First-principles data

At the HSE06+TS (on r2SCAN+rVV10's structures) level, rhombohedral Bi2Sn3Se6 (space group No. 166) (scheme: MBD-FI, parts: layers) shows an E_exf (HSE06+TS) of 16.1 meV/Å^2. According to r²SCAN, RbAc3Pt8 (space group R3m) has a ρ_calc of 15.33 g cm⁻³, a decomposition energy ΔEd (compound minus competing phases) of 48 meV/atom, a cohesive energy of 5.64 eV per atom and a N(EF) of 0.66 per eV per atom. According to r2SCAN+rVV10, tetragonal Cs2HgF4 (space group No. 139) has a ΔHf of -2.5 eV per atom. According to r²SCAN, the (210) surface plane of CsCl-type RuAl has a surface energy γ of 2.7 J m-2. At the HSE level, delta-SrSiO3 shows a ΔHf of -3.1 eV per atom. Experiment gives SrSiO3 (C2/c) a formation enthalpy of -1633.9 kJ/mol, or -3.3868 eV/atom (298 K). At the r²SCAN level, the (210) surface of ZrAl2 (space group Fd-3m) shows a WF of 4.0 eV. According to r²SCAN, triclinic RbNaS2O7 (space group No. 2) has a net magnetic moment μ of 0.0 μB per atom. According to r²SCAN, Ti5TaC3 (space group P-3m1) has a calculated bandgap of 0.0 eV. At the r²SCAN level, hexagonal BiZr4Te3 (space group No. 187) shows a ρ_calc of 8.05 g cm⁻³, a decomposition energy ΔEd (compound minus competing phases) of 93 meV/atom, a cohesive energy of 4.79 eV per atom and a N(EF) of 0.46 per eV per atom. At the HSE06+D3 level, tetragonal NaBiW2O8 (space group No. 82) shows a calculated smallest direct gap of 4.72 eV, a calculated band-gap energy (incl. SOC) of 3.63 eV, a ρ_calc of 7.82 g cm⁻³ and a decomposition energy ΔEd (compound minus competing phases) of -5 meV/atom. Experimentally, NaBiW2O8 (alloy, I41/a) has a band gap of 3.6 eV (10 K, optical transmission) and a band gap of 3.5 eV (300 K, optical transmission). According to r²SCAN, orthorhombic CsVWO6 (space group No. 46) has a net magnetic moment μ of 0.0 μB per atom. According to the RPA on parting layers (on PBEsol's orbitals, with r2SCAN+D4's spacing and relaxation), orthorhombic Hg(NO3)I (space group No. 62) has a RPA exfoliation energy of 11.2 meV/Å^2.